Within HSE03, tetragonal BaTiO3 is found to have a calculated electronic band gap of 3.0 eV. Experiment gives it a band gap of 3.3 eV (n-type).
hexagonal Mn2P (P-62m) (FM spin arrangement) was studied in PBEsol (remark: doubtful: it includes the strain energy of another functional's geometry), where its formation enthalpy equals -0.6 eV per atom.
hexagonal diamond Sn (P63/mmc) was studied in rev-vdW-DF2 (remark: without LO-TO splitting), where its highest phonon wavenumber at q = 0 (without LO–TO splitting) equals 186 cm-1. In experiments on Sn (beta-Sn, body-centred tetragonal, I41/amd), the highest zone-centre phonon is 125.1 cm⁻¹ (300 K, Raman scattering).
hexagonal La4N2O3 (P-6m2) was studied in PBE, where its a equals 7.312 Å, its unit cell dimension c equals 3.560 Å, its density ρ equals 6.364 g/cm3 and its nearest-neighbor distance averaged over all atoms equals 2.447 Å.
Within SevenNet-l3i5 (machine-learned potential), Hf2ZrC3 (Cmcm) is found to have a formation enthalpy of -1.0 eV per atom.
Within r²SCAN+rVV10, SnSTe (P3m1) is found to have a D(E) averaged from about 0.4 eV below to about 0.4 eV above E_F of 0.400 states/eV per atom.
Within PET-OMAD-S (machine-learned potential), trigonal AuBiS2 (P3m1) is found to have a single-crystal elastic constant C11 of 50.84 GPa, a single-crystal elastic constant C12 of 79.79 GPa, a single-crystal elastic constant C13 of 38.76 GPa, a single-crystal elastic constant C33 of 74.12 GPa and a single-crystal elastic constant C44 of -25.07 GPa.
low quartz (SiO2) (+2% (0001) biaxial strain) was studied in non-SCC DFTB (tight binding), where its strain energy equals 2.242 meV per atom and its average in-plane normal stress (+ tensile, − compressive) equals 1.408 GPa.
trigonal CaMg2N2 (P-3m1) was studied in RPBE, where its lowest zone-center optical phonon frequency (negative if imaginary) equals 174.1 cm-1.
Within MACE-MPA-0 (machine-learned potential), monoclinic CuZnO2 (Cm) is found to have an atomic volume of 12 A^3/atom.
Within PBE+D3, trigonal In2SeS (P-3m1) is found to have a hole effective mass (harmonic mean over directions) of 0.155 m_e, an isotropic shear modulus μ (Hill approximation) of 15.29 GPa, a polycrystalline Young's modulus (Hill) of 39.33 GPa, a single-crystal elastic constant C11 of 66.75 GPa and a single-crystal elastic constant C12 of 22.72 GPa.
ZnSe2O5 (Pbcn) was studied in PBEsol, where its formation enthalpy equals -1.0 eV per atom. In the lab, it shows a formation enthalpy of -888.3 kJ/mol (298 K, approximate, derived from dissolution enthalpy, acid solution calorimetry).